Within DFT-r2SCAN, SnGeSi10 in Cm is found to have an a-axis length of 14.57 angstrom, a unit-cell parameter b of 3.906 angstrom, a c lattice constant of 9.369 angstrom and a β (conventional cell) of 106.1 deg. The Bi(S) defect (site 1 of 3) in trigonal TaMoS3Se in No. 156 (1 of 12 replaced) was studied in r2SCAN+D3(BJ), where its a-axis length equals 3.252 angstrom, its c lattice constant equals 12.91 angstrom, its mean dopant-site bond length (CN = 3) equals 3.022 angstrom and its relative change in volume per atom equals 2.266 %. Within DFT-PBE, orthorhombic CoNi3O4 in No. 65 is found to have an a-axis length of 6.020 angstrom, a unit-cell parameter b of 8.428 angstrom and a c lattice constant of 2.995 angstrom. Ta substituting for W (site 2 of 2) in WMoSi4 in P2 (1 in 6) was studied in DFT-PBEsol, where its a-axis length equals 4.599 angstrom, its unit-cell parameter b equals 6.563 angstrom, its c lattice constant equals 7.967 angstrom, its mean dopant-site bond length (CN = 10) equals 2.631 angstrom and its relative change in volume per atom equals 0.573 %. ScGaO3 in Cm was studied in DFT-PBE, where its a-axis length equals 12.01 angstrom, its unit-cell parameter b equals 3.130 angstrom and its c lattice constant equals 6.448 angstrom. Within DFT-r2SCAN, the Ag(Cd) defect in wurtzite CdS in No. 186 (1 of 18 replaced) is found to have an a-axis length of 4.150 angstrom, a c lattice constant of 6.778 angstrom, a mean dopant-site bond length (CN = 4) of 2.524 angstrom and a relative change in volume per atom of -0.479 %. Within DFT-r2SCAN, cubic perovskite LaAlO3 is found to have an a-axis length of 3.784 angstrom, a density ρ of 6.556 g cm⁻³, a mean NN distance of 2.049 angstrom and a mean Al–neighbor distance (6 nearest neighbors) of 1.892 angstrom. When it is measured, a = 3.792 Å (cubic, cubic cell). When LaAlO3 (rhombohedral perovskite, R-3c) is measured, the density is 6.51 g/cm³. Within DFT-PBE, Co2NiSi6 in C2/m is found to have an a-axis length of 5.372 angstrom, a unit-cell parameter b of 5.372 angstrom and a c lattice constant of 8.504 angstrom. Within DFT-r2SCAN, rock-salt SnTe in No. 225 is found to have an a-axis length of 6.376 angstrom, a density ρ of 6.312 g cm⁻³, a mean NN distance of 3.188 angstrom and a shortest interatomic distance of 3.188 angstrom. Measurements on it find a = 6.298 Å (cubic) and a density of 6.445 g/cm³ (β, cubic). Within DFT-PBEsol, the Bi(Nb) defect (site 1 of 2) in hexagonal TaNbN2 in No. 187 (1 of 12 replaced) is found to have an a-axis length of 2.943 angstrom, a c lattice constant of 17.32 angstrom, a mean dopant-site bond length (CN = 6) of 2.406 angstrom and a relative change in volume per atom of 1.662 %. Within PBE+D3(BJ), orthorhombic HAlO2 in No. 36 (with +0.8% equibiaxial strain applied parallel to (010)) is found to have an a-axis length of 2.898 angstrom, a unit-cell parameter b of 11.85 angstrom and a c lattice constant of 3.750 angstrom. As measured, HAlO2 (Cmc21) has a = 2.876, b = 12.24, c = 3.709 Å (diffraction, on the paper's own axes). Within DFT-PBE, V substituting for Ti (site 1 of 2) in WTi3O8 in Cmmm (1 in 6) is found to have an a-axis length of 6.599 angstrom, a unit-cell parameter b of 6.702 angstrom, a c lattice constant of 5.898 angstrom, a mean dopant-site bond length (CN = 6) of 2.001 angstrom and a relative change in volume per atom of -0.449 %. sanmartinite (ZnWO4) was studied in DFT-r2SCAN, where its a-axis length equals 4.674 angstrom, its unit-cell parameter b equals 5.725 angstrom and its c lattice constant equals 4.913 angstrom. Experimentally, it has a = 4.68, b = 5.712, c = 4.933 Å (wolframite, powder x-ray diffraction, on the paper's own axes). Within DFT-PBE, the Nb(Ti) defect in rhombohedral TiSiC2 in No. 160 (1 of 7 replaced) is found to have an a-axis length of 3.193 angstrom, a c lattice constant of 16.20 angstrom, a mean dopant-site bond length (CN = 4) of 2.045 angstrom and a relative change in volume per atom of 0.732 %. Within DFT-r2SCAN, Pb substituting for Al in In2AlSb3 in I-4m2 (1 in 5) is found to have an a-axis length of 4.589 angstrom, a c lattice constant of 19.41 angstrom, a mean dopant-site bond length (CN = 4) of 2.997 angstrom and a relative change in volume per atom of 2.642 %. trigonal InGa2Al3Sb6 in No. 156 was studied in DFT-PBE, where its a-axis length equals 4.450 angstrom and its c lattice constant equals 21.83 angstrom.